Simulation summary

[GGA-PBEsol] willemite-II Si3N4, under 8 GPa: frequency of the lowest Γ-point optical mode (negative values denote imaginary frequencies) = 269.9 cm⁻¹, mean clamped-ion dielectric constant = 4.687 [experiment: Si3N4 (P63/m) at ambient pressure: electronic permittivity = 4]
[PET-MAD-S 1.6 (machine-learned potential)] Ge2Si (space group I-4m2), +2% biaxial strain in the (110) plane, other dimensions held: frequency of the lowest Γ-point optical mode (negative values denote imaginary frequencies) = 86.67 cm⁻¹
[GGA-PBE] NbV (space group Cmmm, no. 65): frequency of the lowest Γ-point optical mode (negative values denote imaginary frequencies) = 140.8 cm⁻¹
[MACE-MPA-0 (machine-learned potential)] MoSiAs (space group P4/nmm, no. 129), same cell size and shape as NbSiAs: frequency of the lowest Γ-point optical mode (negative values denote imaginary frequencies) = 104.2 cm⁻¹
[GGA-PBEsol] Li3As (space group P6_3/mmc, no. 194): frequency of the lowest Γ-point optical mode (negative values denote imaginary frequencies) = 83.53 cm⁻¹, mean clamped-ion dielectric constant = 7.598, mean long-wavelength refractive index = 2.756 [experiment: refractive index = 2.28 (at 589 nm, only one index listed)]
[DFT-LDA] CaMgS2 (space group P4/mmm, no. 123): frequency of the lowest Γ-point optical mode (negative values denote imaginary frequencies) = 113.8 cm⁻¹
[GFN1-xTB (tight binding)] Al6P4SbAs (space group Pm): frequency of the lowest Γ-point optical mode (negative values denote imaginary frequencies) = 25.22 cm⁻¹
[DFT-LDA] SnGeO3 (space group Amm2): frequency of the lowest Γ-point optical mode (negative values denote imaginary frequencies) = -222.5 cm⁻¹, mean clamped-ion dielectric constant = 5.355, mean long-wavelength refractive index = 2.314
[GGA-PBEsol] Sr2ZrTiO6 (space group Fm-3m, no. 225): frequency of the lowest Γ-point optical mode (negative values denote imaginary frequencies) = -142.8 cm⁻¹, mean clamped-ion dielectric constant = 5.346, mean long-wavelength refractive index = 2.312, signed birefringence (n_ε − n_ω) = 0.000
[DFT-LDA] RbCdScN2 (space group P-4m2, no. 115): frequency of the lowest Γ-point optical mode (negative values denote imaginary frequencies) = 51.15 cm⁻¹, mean clamped-ion dielectric constant = 5.724, mean long-wavelength refractive index = 2.393
[MACE-MPA-0 (machine-learned potential)] Ge5Si9 (space group R3m): frequency of the lowest Γ-point optical mode (negative values denote imaginary frequencies) = 44.03 cm⁻¹
[PET-OMat-S (machine-learned potential)] TaTi2VO8 (space group Pmmm, no. 47): frequency of the lowest Γ-point optical mode (negative values denote imaginary frequencies) = -207.8 cm⁻¹